DFT results

| compound | symmetry | case | method | remark | highest optical phonon frequency at Γ [1/cm] | lab value |
|---|---|---|---|---|---|---|
| O$_2$Si | P6$_2$22 | uniaxial strain ε = +1% along [0001] | Vashishta (force field) | without LO-TO splitting | 588 | unstrained O2Si (rutile (stishovite), P42/mnm): highest zone-centre phonon 967 cm⁻¹ (Raman scattering) |